DFT results

We ran HSEsol on Al5P3Se3 (Pmm2) and found that its volume is 22.1 Å³/atom. When ordered AlP0.25As0.75 (R3m, no. 160) (+1% (0001) biaxial strain) is calculated with PET-OMAD-S (machine-learned potential), the volume is 22.6 Å³/atom. We ran DFT (r2SCAN) on MgCdPt2In2 (P-4m2) (+2% biaxial strain in the (001) plane) and found that its volume is 21.8 Å³/atom. When AlB2-type MgB2 is calculated with DFT (LDA), the volume is 9.2 Å³/atom. In the lab, it shows a volume of 9.68 Å³/atom (diffraction). When Sc6InGa2S3 (C2/m, no. 12) is calculated with r2SCAN+rVV10, the volume is 19.6 Å³/atom. When η-AuSn4 (Ccce, no. 68) is calculated with SevenNet-l3i5 (machine-learned potential), the volume is 26.3 Å³/atom. When AuSn4 (Aea2) is measured, the volume is 24.84 Å³/atom (diffraction). We ran SevenNet-0 (machine-learned potential) on FeRh2In (R-3m, no. 166) (-1% (0001) biaxial strain) (remark: not the ground state) and found that its volume is 15.2 Å³/atom. When AgCu2AsTe4 (I-42m, no. 121) (+0.8% (001) biaxial strain) is calculated with PET-OMAD-S (machine-learned potential), the volume is 27.6 Å³/atom. When BeCu2SiS4 (I-42m) (+1% biaxial strain in the (100) plane) is calculated with PET-MAD-S 1.6 (machine-learned potential), the volume is 16.7 Å³/atom. When VAl (P21/m, no. 11) is calculated with DFT (PBEsol), the volume is 13.9 Å³/atom. When ordered Ba3Al0.5Ga0.5O5 (I-42m, no. 121) is calculated with DFT (PBEsol), the volume is 16.5 Å³/atom. We ran DFT (r2SCAN) on Ta7Pt (I4/mmm) and found that its volume is 17.5 Å³/atom.